{"formula": "WVC", "sg": "#164", "xc": "HSE06", "volume [Å³ per atom]": 11}
{"formula": "GaAl3N4", "sg": "#115", "case": "biaxially strained by +2% in the (100) plane, cell otherwise fixed", "xc": "ωB97X", "calculated band gap [eV]": 9.5, "experiment": "Al0.75Ga0.25N (alloy, wurtzite, P63mc): band gap = 5.25 eV (film, 300 K, deep-UV photoluminescence)"}
{"formula": "MgIn2", "sg": "#189", "xc": "r2SCAN+SOC", "calculated band gap [eV]": 0.0}
{"formula": "RbCuTe", "sg": "P-6m2", "xc": "PBEsol", "remark": "doubtful", "mean electronic relative permittivity": 8.276, "mean lattice thermal conductivity at 300 K [W/(m K)]": 2.539, "lattice thermal conductivity across the c axis at 300 K [W/(m K)]": 3.153, "lattice thermal conductivity along the c axis at 300 K [W/(m K)]": 1.309, "mean lattice thermal conductivity at 300 K with a single isotope of each element [W/(m K)]": 2.571, "long-wavelength refractive index (mean over directions)": 2.877}
{"formula": "Au2HgGeTe4", "sg": "I-42m", "case": "-1% uniaxial strain along [100]", "xc": "AM05", "density of states within about 0.2 eV of the Fermi level [states/eV per atom]": 0.150}
{"formula": "FeAuF6", "sg": "R-3", "xc": "HSE06", "net magnetic moment [μB per atom]": 0.4}
{"formula": "rhombohedral MoS2", "case": "uniaxially strained by -2% along [1-100]", "xc": "LDA", "energy relative to the unstrained cell [meV/atom]": 5.041, "uniaxial stress, positive in tension [GPa]": -4.835}
{"formula": "LiNi2P2", "sg": "I4/mmm", "case": "+3% biaxial strain in the (001) plane", "xc": "r2SCAN", "lattice constant a [Å]": 3.851, "lattice constant c [Å]": 8.931, "density [g/cm³]": 4.670, "mean distance to the nearest neighbour [Å]": 2.353, "shortest distance from P to its first shell of neighbours [Å]": 2.174, "longest distance from P to its first shell of neighbours [Å]": 2.241, "experiment": "unstrained LiNi2P2 (I4/mmm): a = 3.764, c = 9.202 Å (diffraction)"}
{"formula": "Sr2Y", "sg": "#166", "case": "with the lattice vectors of Sr2Ca", "xc": "PBEsol", "remark": "doubtful", "resistivity at 300 K [μΩ cm]": 182}
{"formula": "Ag3P11", "sg": "#8", "xc": "r2SCAN", "volume [Å³ per atom]": 21, "experiment": "volume = 20.31 Å³/atom (diffraction)"}
{"formula": "RuPdAlGa", "sg": "#47", "xc": "HSE06", "density of states within about 0.2 eV of the Fermi level [states/eV per atom]": 0.166, "mean Fermi velocity [10⁵ m/s]": 8.375}
{"formula": "Ba2TiPdO6", "sg": "#225", "xc": "r2SCAN", "Poisson's ratio (Hill average)": 0.253, "longitudinal speed of sound in a polycrystal [km/s]": 6.691, "transverse speed of sound in a polycrystal [km/s]": 3.846, "elastic Debye temperature [K]": 542.9}
{"formula": "Ag2Hg2P2Se7S", "sg": "#1", "xc": "r2SCAN", "volume [Å³ per atom]": 25}
{"formula": "ScIn2N3", "sg": "#164", "xc": "MS2", "hole mass (harmonic mean over directions) [m_e]": 0.413}
{"formula": "SnSi4C5", "sg": "Imm2", "xc": "LDA", "mean electron effective mass [electron masses]": 0.30}
{"formula": "InAl3P2Sb2", "sg": "#8", "case": "biaxial ε∥ = -2%, (001) plane", "xc": "LDA", "energy relative to the unstrained cell [meV/atom]": 7.299, "mean in-plane stress, positive in tension [GPa]": -2.345}
{"formula": "LaPd2Ga3", "sg": "#191", "case": "with the lattice vectors of LaCu2Ga3", "xc": "PBEsol", "resistivity at 300 K [μΩ cm]": 19}
{"formula": "NaAuCdSiS2Se2", "sg": "#1", "xc": "PET-MAD-S 1.6 (machine-learned potential)", "formation energy [eV per atom]": -0.7}
{"formula": "wurtzite ZnS", "sg": "#186", "case": "[0001]–[1-100] shear strain: +2.25%", "xc": "r2SCAN", "mean distance to the nearest neighbour [Å]": 2.331, "shortest distance from S to its first shell of neighbours [Å]": 2.330, "longest distance from S to its first shell of neighbours [Å]": 2.338}
{"formula": "Na2CdCl4", "sg": "#65", "case": "with the lattice vectors of Na2CdBr4", "xc": "r2SCAN+D4", "lowest optical phonon at the zone centre (negative if imaginary) [cm⁻¹]": 59.22, "mean electronic relative permittivity": 2.438, "long-wavelength refractive index (mean over directions)": 1.562}
{"formula": "Ti2Ru", "sg": "#123", "xc": "r2SCAN", "resistivity at 300 K [μΩ cm]": 46}
{"formula": "MgZn3Se2Te2", "sg": "#6", "xc": "BEEF-vdW", "mean electron effective mass [electron masses]": 0.11}
{"formula": "LaAgO3", "sg": "#40", "case": "with the lattice vectors of LaCuO3", "xc": "revPBE0", "lowest optical phonon at the zone centre (negative if imaginary) [cm⁻¹]": 108.1}
{"formula": "AuInTe2", "sg": "#1", "xc": "PBEsol", "mean electron effective mass [electron masses]": 0.30}